orthorhombic Y4CN [Imma, #74], (1 1 0)-oriented surface, 10.0 Å slab
functional: HSE06
computed electronic band gap: 0.00 eV

trigonal NiCuSb2 [P-3m1, #164], (10-10)-oriented surface, 10.5 Å slab
functional: r2SCAN
computed electronic band gap: 0.00 eV

NbMo5Pt2 [P-4m2]
functional: r2SCAN
computed electronic band gap: 0.00 eV

tetragonal Ta4FeRh [P4/mcc, #124], (1 0 1)-oriented surface, 3.9 Å slab
functional: HSE06
computed electronic band gap: 0.00 eV

cobaltite (CoAsS), (0 1 0)-oriented surface, 16.5 Å slab
functional: HSE06
computed electronic band gap: 1.06 eV
expt.: bulk CoAsS (cobaltite, Pca21): band gap = 0.75 eV (298 K)

Rb4Hg2O [C2/m], (110) surface, 4.1 Å film
functional: HSE06
computed electronic band gap: 0.00 eV

CuPtSb [Cmce], (001) surface, 12.9 Å film
functional: HSE06
computed electronic band gap: 0.00 eV

tetragonal Hg2GePbP4 [I-4, #82]
functional: PBEsol
computed electronic band gap: 0.00 eV

IrSF [P3m1], sheet, 4 layers
functional: HISS
computed electronic band gap: 1.30 eV

hexagonal Mg4IrRhGe2 [P-6m2, #187], (11-20)-oriented surface, 6.4 Å slab
functional: HSE06
computed electronic band gap: 0.00 eV

Y6MnAs2 [P-62m], (10-10) surface, 6.7 Å film
functional: PBEsol+DMFT
computed electronic band gap: 0.00 eV

tetragonal CdZn4S4Se [I-4m2, #119]
functional: HISS
computed electronic band gap: 3.15 eV

orthorhombic SrO2 [Cmcm, #63]
functional: HSE12
computed electronic band gap: 4.97 eV

In2AlAs2Sb [I-4m2], (100) surface, 6.5 Å film
functional: HISS+SOC
computed electronic band gap: 0.69 eV

orthorhombic LiMgInO3 [Imm2, #44]
functional: PBEsol+D3(BJ)
computed electronic band gap: 2.61 eV

tetragonal TiVGe [I4/mmm, #139], (0 0 1)-oriented surface, 13.8 Å slab
functional: v2-sregTM
computed electronic band gap: 0.00 eV

orthorhombic Cd3Zn2S5 [Imm2, #44]
functional: HSE12s
computed electronic band gap: 2.53 eV

Zn5SSe3Te [R3m], (11-20) surface, 4.0 Å film
functional: HSE06
computed electronic band gap: 3.47 eV

trigonal In2Al2P3As [P3m1, #156], (11-20)-oriented surface, 8.1 Å slab
functional: sX-LDA
computed electronic band gap: 2.16 eV

rhombohedral Ca3CoMnO6 [R-3c, #167]
functional: HSE06
computed electronic band gap: 3.23 eV
expt.: Ca3CoMnO6 (R-3c): band gap = 1.73 eV (film, UV-visible absorption)

PtAu4Ag [Cmc21], (010) surface, 7.4 Å film
functional: HSE06
computed electronic band gap: 0.00 eV

cubic Ba3RaTe4 [Pm-3m, #221]
functional: mTASK
computed electronic band gap: 3.53 eV

MoO2, (111) film, about 8 Å thick, with S for the outermost O
functional: LDA
computed electronic band gap: 0.00 eV

orthorhombic PbN3Br [Pnma, #62], (0 1 0)-oriented surface, 8.4 Å slab
functional: HISS
computed electronic band gap: 4.10 eV

VPdAu [I4mm]
functional: r2SCAN+D3(BJ)
computed electronic band gap: 0.00 eV

YRh2B2C, (100)-oriented film, thickness ≈ 8 Å, Cu substituted for the outermost Rh
functional: r2SCAN
computed electronic band gap: 0.00 eV

monoclinic RhCo3Ni2Al6 [C2/m, #12]
functional: HSE06
computed electronic band gap: 0.00 eV

AcFBrI [R3m]
functional: HSE06+D3(BJ)
computed electronic band gap: 4.56 eV

tetragonal ScHf2Si2 [P4/mbm, #127], (1 0 0)-oriented surface, 7.0 Å slab
functional: HSE03+SOC
computed electronic band gap: 0.00 eV

rhombohedral CaMgP2Se6 [R3, #146], two-dimensional crystal, 1L
functional: MGGAC
computed electronic band gap: 3.06 eV

rhombohedral V2CAs2 [R-3m, #166], two-dimensional crystal, 1L
functional: HSE12s
computed electronic band gap: 0.00 eV

tetragonal KTlSe2 [I4/mcm, #140], (1 0 1)-oriented surface, 13.2 Å slab
functional: HSE06
computed electronic band gap: 2.11 eV